Formula, Space group, Case, Method, Magnetization M [μB/atom], expt.
Co3Ga, "Pm-3m, No. 221", -1% (001) biaxial strain, WC, 0.98, -
D03 Fe3Ge, -, uniaxially strained by +1.5% along [111], MS2, 1.53, unstrained Fe3Ge (Fm-3m): saturation moment per atom 1.323 μB (saturation magnetisation)